Calculated properties

Measurements on SiS2 (bulk chain structure of edge-sharing tetrahedra, Ibam) find a highest zone-centre phonon of 630 cm⁻¹ (Raman). r2SCAN meta-GGA predicts that SiS2 [P4/nmm] has a highest zone-centre vibrational wavenumber excluding the longitudinal-optical (LO) shift of 631 cm-1, a wavenumber of the most intense Raman band in the 120–400 cm⁻¹ region of 390 cm-1, a Raman scattering efficiency of the strongest peak in the 120–400 cm⁻¹ range of 322.3 10⁻⁹ per cm and steradian, a peak area of the strongest Raman mode in the 120–400 cm⁻¹ region normalized to the area of the entire spectrum of 41 % and a Raman efficiency summed over all non-longitudinal modes between 120 and 400 cm⁻¹ of 572.9 10⁻⁹ per cm and steradian. r2SCAN meta-GGA gives rhombohedral Mg$_{11}$Y$_2$Li$_6$ [R$\bar{3}$m] a highest zone-centre vibrational wavenumber excluding the longitudinal-optical (LO) shift of 428 cm-1, a min. optical phonon freq. of 68 cm-1 and a vibrational frequency of yttrium moving in phase with its own copies of 86 cm-1. r2SCAN+rVV10 predicts that monoclinic ThAg$_2$K$_2$Se$_4$ [C2/m] has a highest zone-centre vibrational wavenumber excluding the longitudinal-optical (LO) shift of 179 cm-1, a wavenumber of the most intense Raman band of 179 cm-1, a Raman scattering efficiency of the strongest peak above 50 cm⁻¹ of 343.9 10⁻⁹ per cm and steradian, an integrated intensity of the strongest Raman mode normalized to the total spectral area of 29 % and a combined scattering efficiency of all Raman peaks above 50 cm⁻¹ (longitudinal optical phonons omitted) of 1166.6 10⁻⁹ per cm and steradian. r2SCAN meta-GGA predicts that orthorhombic TaScB$_4$ [Pbam] has a highest zone-centre vibrational wavenumber excluding the longitudinal-optical (LO) shift of 967 cm-1, a min. optical phonon freq. of 108 cm-1 and a r.m.s. frequency √⟨ω²⟩ of the vibrational modes of 513 cm-1. r2SCAN+U predicts that HfTiO4 [I41/amd] has a highest zone-centre vibrational wavenumber excluding the longitudinal-optical (LO) shift of 924 cm-1, a ratio of strongest-line to total infrared intensity (I$_{max}$/I$_{tot}$) of 49 %, an IR intensity of the strongest mode of 3686 km/mol per formula unit, a volume-normalized sum of all IR mode intensities of 103.46 km/mol per Å³ and a frequency ω of the phonon with the highest infrared intensity of 688 cm-1. DFT (PBEsol) predicts that hexagonal GdCsS$_2$ [P6$_3$/mmc] has a highest zone-centre vibrational wavenumber excluding the longitudinal-optical (LO) shift of 272 cm-1, a ratio of strongest-line to total infrared intensity (I$_{max}$/I$_{tot}$) of 78 %, an IR intensity of the strongest mode of 1162 km/mol per formula unit, a volume-normalized sum of all IR mode intensities of 13.04 km/mol per Å³ and a frequency ω of the phonon with the highest infrared intensity of 170 cm-1. r2SCAN+rVV10 predicts that Ba2Nd7P6 [R-3m] has a highest zone-centre vibrational wavenumber excluding the longitudinal-optical (LO) shift of 298 cm-1, a min. optical phonon freq. of 20 cm-1 and a vibrational frequency of barium moving in phase with its own copies of 37 cm-1. r2SCAN+rVV10 predicts that rhombohedral PrRbO$_2$ [R$\bar{3}$m] has a highest zone-centre vibrational wavenumber excluding the longitudinal-optical (LO) shift of 444 cm-1, a wavenumber of the most intense Raman band of 338 cm-1, a Raman scattering efficiency of the strongest peak above 50 cm⁻¹ of 142.2 10⁻⁹ per cm and steradian, an integrated intensity of the strongest Raman mode normalized to the total spectral area of 94 % and a combined scattering efficiency of all Raman peaks above 50 cm⁻¹ (longitudinal optical phonons omitted) of 151.6 10⁻⁹ per cm and steradian. r2SCAN meta-GGA predicts that tetragonal Ni$_2$SrAs$_4$ [I4/mmm] has a highest zone-centre vibrational wavenumber excluding the longitudinal-optical (LO) shift of 273 cm-1, a min. optical phonon freq. of 45 cm-1 and a vibrational frequency of strontium moving in phase with its own copies of 76 cm-1. r2SCAN+rVV10 predicts that CuCl2 [Pnma] has a highest zone-centre vibrational wavenumber excluding the longitudinal-optical (LO) shift of 313 cm-1, a frequency ω of the phonon with the highest infrared intensity of 276 cm-1, a ratio of strongest-line to total infrared intensity (I$_{max}$/I$_{tot}$) of 67 %, an IR intensity of the strongest mode of 195 km/mol per formula unit and a volume-normalized sum of all IR mode intensities of 4.64 km/mol per Å³. r2SCAN meta-GGA predicts that orthorhombic Ga$_3$Pd$_5$Y$_2$ [Cmc2$_1$] has a highest zone-centre vibrational wavenumber excluding the longitudinal-optical (LO) shift of 242 cm-1, a min. optical phonon freq. of 46 cm-1 and a vibrational frequency of yttrium moving in phase with its own copies of 140 cm-1. r2SCAN+U gives 4H-Mn$_2$SrBaO$_6$ a highest zone-centre vibrational wavenumber excluding the longitudinal-optical (LO) shift of 771 cm-1, a ratio of strongest-line to total infrared intensity (I$_{max}$/I$_{tot}$) of 35 %, an IR intensity of the strongest mode of 4120 km/mol per formula unit, a volume-normalized sum of all IR mode intensities of 97.36 km/mol per Å³ and a frequency ω of the phonon with the highest infrared intensity of 535 cm-1.